PBEsol run on triclinic Al3Ga5P4As4 (space group #1), at the lattice parameters of In5Al3P4As4 finished: mean nearest-neighbor separation = 2.494 angstrom, mean Ga-site bond distance (CN = 4) = 2.521 angstrom
PBEsol run on monoclinic CuNi2Ru2 (space group #12), -2.4% (100) biaxial strain finished: density of states within about 0.2 eV of the Fermi energy = 1.116 states/eV per atom, strain-induced change in total energy = 18.77 meV per atom, average in-plane normal stress (+ tensile, − compressive) = -10.80 GPa
PBE0@PBE run on monoclinic Cd3S2Se (space group #8) finished: theoretical E_g (direct) = 2.424 eV
LDA run on Ta3VO10 (space group Pm) finished: distance from tantalum to the closest atom in its first coordination shell = 1.847 angstrom, largest Ta–ligand distance in the first coordination shell = 2.213 angstrom
r2SCAN+D3(BJ)-ATM run on rhombohedral CdCl2 (space group #166), +2% (0001) biaxial strain finished: atomic volume = 25.5 Å³/atom [experiment: unstrained CdCl2 (R-3m): volume = 24.94 Å³/atom (diffraction)]
PBE run on NbMoO5 (space group Amm2) finished: enthalpy of formation = -2.26 eV per atom
PBE+D3(BJ) run on trigonal PtS2 (space group #164), ε_[1-100] = +1%, uniaxial finished: strain-induced change in total energy = 0.931 meV per atom, σ (uniaxial, tension positive) = 1.764 GPa
HSE06@PBE run on Ag6STeBr2 (space group C2), on the lattice of Ag6STeI2 finished: theoretical E_g (direct) = 1.296 eV